Computed values

According to r2SCAN, cubic Cu₁₂Ga₃Al (space group Im3̄m) has an atomic volume of 12.1 Å³ per atom.
Measurements on LiCoO2 (R-3m) find a volume of 8.06 Å³/atom (diffraction). According to r2SCAN+U, layered LiCoO2 (space group R-3m) has an atomic volume of 8.0 Å³ per atom.